How well do first-principles methods describe AuCu3-type YPt3?

### Lattice constant a
| source | value | notes |
|---|---|---|
| r2SCAN meta-GGA | 4.099 Å | calculated |
| DFT (PBEsol) | 4.062 Å | calculated |
| r²SCANh | 4.087 Å | calculated |
| RPBE | 4.153 Å | calculated |
| DFT-LDA | 4.033 Å | calculated |
| PBE0 | 4.088 Å | calculated |
| B3LYP | 4.163 Å | calculated |
| r²SCAN+D3 | 4.075 Å | calculated |
| DFT (PBE) | 4.123 Å | calculated |
| HSE06 hybrid DFT | 4.086 Å | calculated |
| BLYP | 4.207 Å | calculated |
| revPBE+D3 | 4.05 Å | calculated |
| SCAN | 4.064 Å | calculated |
| r²SCAN0 | 4.075 Å | calculated |
| experiment | 4.069 Å | diffraction |

### Volume
| source | value | notes |
|---|---|---|
| rev-vdW-DF2 | 17.21 Å³/atom | calculated |
| SCAN | 16.66 Å³/atom | calculated |
| vdW-DF2 | 19.37 Å³/atom | calculated |
| r²SCAN+rVV10 | 16.96 Å³/atom | calculated |
| r²SCANh | 17.07 Å³/atom | calculated |
| HSE06 hybrid DFT | 17.06 Å³/atom | calculated |
| DFT (PBE) | 17.49 Å³/atom | calculated |
| DFT-LDA | 16.37 Å³/atom | calculated |
| DFT (PBEsol) | 16.76 Å³/atom | calculated |
| optB86b-vdW | 17.16 Å³/atom | calculated |
| PBE0 | 17.08 Å³/atom | calculated |
| PBE+D3 | 16.89 Å³/atom | calculated |
| MACE-MPA-0 (machine-learned potential) | 17.77 Å³/atom | calculated |
| revPBE+D3 | 16.61 Å³/atom | calculated |
| experiment | 16.93 Å³/atom | diffraction |
| experiment | 16.84 Å³/atom | diffraction |

### Formation energy
| source | value | notes |
|---|---|---|
| BEEF-vdW | -1.008 eV/atom | calculated |
| DFT (PBE) | -0.988 eV/atom | calculated |
| AM05 | -0.97 eV/atom | calculated |
| PET-OMat (a learned potential that was trained on PBE), at its own relaxed structure and not DFT's | -1.007 eV/atom | calculated |
| rev-vdW-DF2 | -1.027 eV/atom | calculated |
| r²SCAN+rVV10 | -1.051 eV/atom | calculated |
| HSE06 hybrid DFT | -1.136 eV/atom | calculated |
| DFT-LDA | -1.024 eV/atom | calculated |
| revPBE+D3 | -0.996 eV/atom | calculated |
| r2SCAN meta-GGA | -1.058 eV/atom | calculated |
| HSE06+D3 | -1.161 eV/atom | calculated |
| PET-MAD (a learned potential that was trained on r²SCAN), at its own relaxed structure and not DFT's | -1.072 eV/atom | calculated |
| r²SCAN+D3 | -1.066 eV/atom | calculated |
| r²SCAN, corrected for spin-orbit coupling | -1.01 eV/atom | calculated |
| experiment | -347.6 kJ/mol, or -0.9007 eV/atom | formation enthalpy, direct synthesis calorimetry |